Simulation summary

Q: What does DFT (r2SCAN) give for Mg15PtHf8O32 (space group P1)?
A: The net magnetization is 0.0 Bohr magnetons per atom.

Task: estimate the r2SCAN+rVV10 result for Zr2Al3C4 (space group P63/mmc).
Answer: enthalpy of formation -0.6 eV/atom

Task: estimate the r2SCAN+rVV10 result for K2HfBr6 (space group Fm-3m).
Answer: enthalpy of formation -1.8 eV/atom

Q: What does r2SCAN+rVV10 give for the neutral V_Hf defect in TlCuHf2Se5 (space group Cmcm) (Hf-rich)?
A: The energy of formation is 6.4 eV.

Task: estimate the DFT (r2SCAN) result for MgCo2(PO4)2 (space group P21/c).
Answer: atomic volume 12 Å3/atom

Task: estimate the hybrid DFT (HSE06) result for Al10Sn2O19 (space group Cmc21).
Answer: theoretical minimum vertical gap between the valence and conduction bands 3.50 eV, theoretical band gap with SOC 3.44 eV, mass per unit volume 3.72 g/cm3 and energy relative to the most stable decomposition products 100 meV/atom

Task: estimate the DFT (r2SCAN) result for AgBiW2O8 (space group C2/m).
Answer: enthalpy of formation -1.9 eV/atom

Q: What does DFT (r2SCAN) give for Pr2Ni3Ga (space group R-3m)?
A: The enthalpy of formation is -0.3 eV/atom.

Q: What does hybrid DFT (HSE06) give for powellite (CaMoO4)?
A: The atomic volume is 13 Å3/atom.
In the lab, CaMoO4 (I41/a) shows a volume of 12.98 Å³/atom (diffraction).

Task: estimate the r2SCAN+rVV10 result for LiRuSn4 (space group I4/mcm).
Answer: A({001})/A_total from the Wulff construction 10 %

Task: estimate the RPA on RPBE's orbitals, for r2SCAN's lowest face result for La2PdAl4Ge2 (space group I4/mmm).
Answer: surface energy γ (RPA) 1.07 J m⁻²

Q: What does the study of adsorption in HSE06+D4 (starting from r2SCAN's structures) give for NaNi4As3(0 0 1) (space group P4/mmm)?
A: The H adsorption energy (HSE06+D4) is -0.177 eV, the adsorption energy E_ads of CO calculated using HSE06 with the D4 dispersion correction is -0.60 eV and the hydrogen adsorption energy minus CO adsorption energy from HSE06 with the D4 dispersion correction is 0.43 eV.

Q: What does DFT (r2SCAN) give for Ni15ZnGe4 (space group P4/mmm)?
A: The K_0 is 209 GPa.

Task: estimate the DFT (PBEsol) result for CaHfIr2 (space group P4/mmm).
Answer: net magnetization 0.0 Bohr magnetons per atom

Task: estimate the the study of doping limits (r2SCAN+rVV10, against HSE06's band edges) result for AgIn5Se8 (space group P-42m).
Answer: upper limit of the Fermi level under n-type doping, measured down from the CBM -0.13 eV and p-type pinning level E_pin − E_VBM 0.48 eV

Task: estimate the r2SCANh result for ordered Sn0.9375Si0.0625S2 (space group R-3m).
Answer: theoretical energy gap 2.0 eV

Task: estimate the hybrid DFT (HSE06) result for BeGeP2 (space group I-42d).
Answer: theoretical minimum vertical gap between the valence and conduction bands 1.92 eV and theoretical band gap with SOC 1.58 eV

Task: estimate the a search for hops corrected in HSE06 (with a learned potential, which alone relaxed some or all structures) result for Sc4Ti3O12 (space group P-1) (remark: here with no correction for the supercell's size).
Answer: HSE06 diffusion barrier for interstitial copper along the most favourable path 0.948 eV

Task: estimate the r2SCAN+U result for GdVO4 (space group I41/amd).
Answer: modulus of rigidity 49 GPa and elastic modulus (E) 130 GPa

Task: estimate the DFT (r2SCAN) result for CeAgSn (space group P63mc).
Answer: enthalpy of formation -0.7 eV/atom

Q: What does hybrid DFT (HSE06) give for ordered Mg0.25Cd0.5Zn0.25Se (space group I-4)?
A: The enthalpy of formation is -0.9 eV/atom.

Task: estimate the DFT (r2SCAN) result for Ca4In2N(1 0 5) (space group I41/amd).
Answer: surface formation energy 0.9 J m⁻²

Task: estimate the a search for surface states (r2SCAN+rVV10) result for Ag2CdGeTe3Se (space group Cm) (remark: may differ on a face or cut of like energy; a learned potential puts a cut that couldn't be used 0.07 J/m² lower; a narrow gap among heavy atoms, without spin-orbit coupling).
Answer: theoretical in-gap extent of unoccupied surface states below the bulk CBM 0.00 eV, theoretical band gap narrowing due to occupied surface states 0.00 eV and theoretical total extent of surface states into the band gap 0.00 eV

Q: What does the study of doping limits (r2SCAN, against HSE06's band edges) give for HgGa4As4S (space group R3m)?
A: The upper limit of the Fermi level under n-type doping, measured down from the CBM is -0.08 eV, the p-type pinning level E_pin − E_VBM is 0.63 eV and the higher of the two doping limits, each measured into the gap from its band edge is 0.63 eV.